Compound & Theory & Result & observed \\
\hline
rocksalt tin telluride & r2SCAN+D3 & G (polycrystalline average) 31.9 GPa; Young's modulus of a randomly oriented polycrystal 77.8 GPa; Poisson coefficient ν in the isotropic approximation 0.219; elastic tensor component C11 136 GPa; elastic tensor component C12 1.2 GPa; elastic tensor component C13 1.2 GPa & shear modulus = 20.8 GPa (isotropic average of measured elastic constants), Young's modulus = 51.2 GPa (ultrasonic pulse echo), Poisson's ratio = 0.3 (ultrasonic pulse echo), C11 = 112.5 GPa (298 K), C12 = 7.5 GPa (298 K) \\
rocksalt hafnium nitride & PBE & enthalpy of formation -1.66 eV per atom & formation enthalpy = -88.2 kcal/mol (B1, 298 K) \\